Q: What does PBE+D3(BJ) give for HfSe4Zr [P-3m1, #164]?
A: The density is 6.680 g/cm³, the mean distance to the nearest neighbour is 2.676 Å, the lattice constant a is 3.725 Å, the lattice constant c is 24.23 Å and the mean distance from the Hf site to its 6 nearest neighbours is 2.669 Å.

Q: What does revPBE+D3(BJ) give for CaSeO4 [F-43m]?
A: The lowest optical phonon at the zone centre (negative if imaginary) is -239.9 cm⁻¹.

Task: estimate the PBE+U result for FeZnGeO4 [Pnma].
Answer: volume 11.9 Å³ per atom

Task: estimate the r2SCAN result for AlCoCuRu [F-43m, #216].
Answer: density of states within about 0.2 eV of the Fermi level 0.885 states/eV per atom, mean Fermi velocity 2.941 10⁵ m/s, spin polarisation near the Fermi level -72.49 % and largest spin moment on one atom 1.476 μB

Task: estimate the MS2 result for Ga2In2P3Sb [Pm, #6].
Answer: calculated band gap 0.00 eV

Q: What does PBEsol give for HfTiSi2 [Cmmm]?
A: The density is 7.521 g/cm³, the mean distance to the nearest neighbour is 2.630 Å, the lattice constant a is 3.742 Å, the lattice constant b is 4.397 Å, the lattice constant c is 7.582 Å and the mean distance from the Si site to its 12 nearest neighbours is 2.818 Å.

Task: estimate the PBE+D3(BJ) result for In4SSe2Te [R3m, #160] (biaxially strained by -0.75% in the (0001) plane).
Answer: strain normal to the (0001) plane 0.581 %

Q: What does PBEsol give for In2PSb [R3m, #160] (2 GPa)?
A: The lattice constant a is 4.313 Å, the lattice constant c is 21.28 Å, the density is 5.554 g/cm³, the mean distance to the nearest neighbour is 2.585 Å, the shortest distance from In to its first shell of neighbours is 2.515 Å and the longest distance from In to its first shell of neighbours is 2.774 Å.

Task: estimate the r2SCAN result for HZO (HfZrO4) [R-3m, #166] (6 GPa).
Answer: hole mass (harmonic mean over directions) 0.706 m_e

Task: estimate the PBE result for CdZnS2 [R3m] (remark: doubtful).
Answer: mean electronic relative permittivity 6.145

Q: What does PW91 give for Ni2Si2Y [I4/mmm, #139] (2 GPa)?
A: The density of states within about 0.2 eV of the Fermi level is 0.619 states/eV per atom.

Q: What does rSCAN give for MoO6W [P4mm, #99] (biaxially strained by +1.5% in the (001) plane)?
A: The calculated band gap is 0.31 eV.

Task: estimate the PBEsol result for barium hafnium sulfide (BaHfS3) [P3m1, #156].
Answer: bulk modulus 68 GPa

Task: estimate the revTPSS result for Li7NaO4 [Cm, #8] (biaxially strained by -0.5% in the (010) plane) (remark: doubtful).
Answer: hole mass (harmonic mean over directions) 1.826 m_e

Task: estimate the r2SCAN result for silver carbonate (Ag2CO3) [P6_3/mmc, #194] (at the lattice parameters of Na2CO3).
Answer: mean electron effective mass 0.46 electron masses

Task: estimate the PBEsol+D3(BJ) result for 2H-CuAlO2 [P63/mmc] (+2.4% biaxial strain in the (0001) plane).
Answer: static dielectric constant 9.6
When unstrained CuAlO2 (R-3m) is measured, the static permittivity is 5.5 (single crystal, along c, polarized infrared reflectance).

Task: estimate the r2SCAN result for rubidium graphite (RbC8) [Fddd, #70] ([010] axis strained by +2.4%, remaining dimensions unchanged) (remark: doubtful).
Answer: density of states within about 0.4 eV of the Fermi level 0.179 states/eV per atom and energy relative to the unstrained cell 13.41 meV/atom

Q: What does PBE give for HfN2Zr [P-6m2, #187] (biaxially strained by -3.6% in the (0001) plane)?
A: The lowest optical phonon at the zone centre (negative if imaginary) is 160.7 cm⁻¹.

Task: estimate the r2SCAN result for O8PVY2 [I-4m2, #119] (biaxially strained by -3% in the (001) plane).
Answer: lattice constant a 6.815 Å, lattice constant c 6.275 Å, density 4.418 g/cm³, mean distance to the nearest neighbour 1.720 Å, shortest distance from P to its first shell of neighbours 1.539 Å and longest distance from P to its first shell of neighbours 1.539 Å

Q: What does PBE+U give for F6FeMnNa2 [P4/mbm, #127]?
A: The lattice constant a is 5.758 Å and the lattice constant c is 8.196 Å.

Task: estimate the B3LYP result for Pb5S4Se [I-4m2, #119].
Answer: calculated band gap 1.54 eV

Q: What does LAK give for ZnSnO2 [P4mm] (remark: doubtful: it includes the strain energy of another functional's geometry)?
A: The formation energy is -1.38 eV per atom.

Q: What does PBE give for As2MoNb [P-6m2, #187] (+2.4% [1-100]/[11-20] shear strain)?
A: The density of states within about 0.2 eV of the Fermi level is 0.702 states/eV per atom.

Task: estimate the PBEsol result for CdS6Zn5 [P3m1, #156] (biaxially strained by +1.5% in the (0001) plane).
Answer: volume 20.5 Å³ per atom